DFT results

Compound  Space group  Case  Theory  Remark  Result  expt.
cubic ordered AlSb₀.₂₅As₀.₇₅  P-43m, no. 215  -  LDA  -  m_h* (harmonic average over directions) 0.198 mₑ; arithmetic mean of the Voigt and Reuss shear moduli 37.85 GPa; polycrystalline Young's modulus (Hill) 96.15 GPa; highest phonon frequency at q = 0 for the cell used in the calculation 388.1 cm⁻¹; energy of mixing ΔE_mix (reference states: AlAs and AlSb, both in space group F-43m) 26.41 meV/atom; Poisson's ratio (Voigt–Reuss–Hill average) 0.270  -
1T-SnS₂  -  under an applied pressure of 1.5 GPa  PBEsol on HSE06 bands + SOC  -  mean mobility of electrons over crystal directions at 300 K 108.3 cm²/Vs; μ_e in the basal plane at 300 K 105.2 cm²/Vs; electron mobility parallel to c at 300 K 114.3 cm²/Vs; isotropically averaged hole mobility (T = 300 K) 29.85 cm²/Vs; hole mobility within the (001) plane at 300 K 10.25 cm²/Vs; 300 K hole mobility along the crystallographic c axis 69.06 cm²/Vs  SnS2 (P-3m1): electron mobility = 18 cm²/(V s) (Hall mobility, n-type); SnS2 (P-3m1) at ambient pressure: electron mobility = 51.5 cm²/(V s) (295 K, Hall mobility, highest value in a review's table), electron mobility = 50 cm²/(V s) (single crystal)
B2 CdAg  -  -  PBE  -  bulk modulus B_0 76 GPa  -
wurtzite CdS  P6₃mc, no. 186  -  PET-OMAD-S (machine-learned potential)  without LO-TO splitting  highest phonon wavenumber at q = 0 (without LO–TO splitting) 294 cm⁻¹  CdS (F-43m): highest zone-centre phonon = 246 cm⁻¹ (film, 4.1 nm, 100 K, in situ resonant Raman)
cubic Na  Im-3m, no. 229  -  PET-MAD-S 1.6 (machine-learned potential)  -  V/N 38 Å³ per atom  volume = 39.49 Å³/atom (293 K, diffraction)
fluorite CdF2  Fm-3m  at 6 GPa  WC  -  average electron effective mass 0.37 mₑ  CdF2 (Fm-3m) at ambient pressure: electron mass = 0.4 m_e
CaCP2  R-3m  -  SevenNet-l3i5 (machine-learned potential)  doubtful: it relaxed to a cell whose proportions differ from the given one's by over 8%  V/N 27 Å³ per atom  -
sphalerite (ZnS)  -  -  PW91  -  V/N 20 Å³ per atom  volume = 19.78 Å³/atom (diffraction)